{"compound": "MgO4Zn3", "space_group": "No. 221", "method": "SevenNet-0 (machine-learned potential)", "volume [Å³ per atom]": 10.1}
{"compound": "AsGa5NP3", "space_group": "No. 44", "method": "r2SCAN+D4", "volume [Å³ per atom]": 18.4}
{"compound": "CaIrO3-type F3MgNa", "method": "r2SCAN meta-GGA", "volume [Å³ per atom]": 11.0, "measured": "F3MgNa (Pnma): volume = 11.16 Å³/atom (100 K, diffraction)"}
{"compound": "La3Sn7", "space_group": "No. 65", "method": "r2SCAN meta-GGA", "volume [Å³ per atom]": 28.9, "measured": "volume = 28.15 Å³/atom (293 K, diffraction)"}
{"compound": "HfN", "space_group": "P63/mmc", "method": "SevenNet-l3i5 (machine-learned potential)", "volume [Å³ per atom]": 11.7, "measured": "HfN (Fm-3m): volume = 11.53 Å³/atom (diffraction)"}
{"compound": "C", "space_group": "No. 166", "method": "DFT-LDA", "volume [Å³ per atom]": 8.9, "measured": "C (Fd-3m): volume = 5.67 Å³/atom (293 K, diffraction)"}
{"compound": "AlBGaInP4", "space_group": "No. 8", "method": "PET-MAD-S 1.6+D3(BJ) (machine-learned potential)", "volume [Å³ per atom]": 18.9}
{"compound": "HfTiSi2", "space_group": "Pmc21", "method": "SevenNet-l3i5 (machine-learned potential)", "volume [Å³ per atom]": 16.2}
{"compound": "GeHf2N8Si2Sn", "space_group": "No. 6", "method": "DFT (PBE)", "volume [Å³ per atom]": 14.2}
{"compound": "corundum-type In2O3", "space_group": "No. 167", "method": "DFT-LDA", "volume [Å³ per atom]": 12.6, "measured": "volume = 12.61 Å³/atom (diffraction)"}
{"compound": "FeB-type BTi", "method": "DFT (PBE)", "volume [Å³ per atom]": 10.7, "measured": "volume = 10.67 Å³/atom (diffraction)"}
{"compound": "YOH", "space_group": "P4/nmm", "method": "DFT (PBE)", "volume [Å³ per atom]": 12.6}
{"compound": "KAlTe2", "space_group": "I4/mcm", "method": "DFT (PBEsol)", "volume [Å³ per atom]": 31.2}
{"compound": "Cs2NaTaS4", "space_group": "Fddd", "method": "MACE-MPA-0 (machine-learned potential)", "volume [Å³ per atom]": 37.1}
{"compound": "InGaAl2O6", "space_group": "R3", "method": "DFT (PBE)", "volume [Å³ per atom]": 10.1}
{"compound": "cubic Bi2O7Sn2", "method": "DFT (PBE)", "volume [Å³ per atom]": 14.1}